[r²SCAN] wurtzite CdS (P63mc), +4.5% shear strain between [11-20] and [0001] (remark: without LO-TO splitting): maximum zone-center phonon frequency (no LO-TO splitting) = 295 1/cm [experiment: CdS (F-43m): highest zone-centre phonon = 246 cm⁻¹ (film, 4.1 nm, 100 K, in situ resonant Raman)]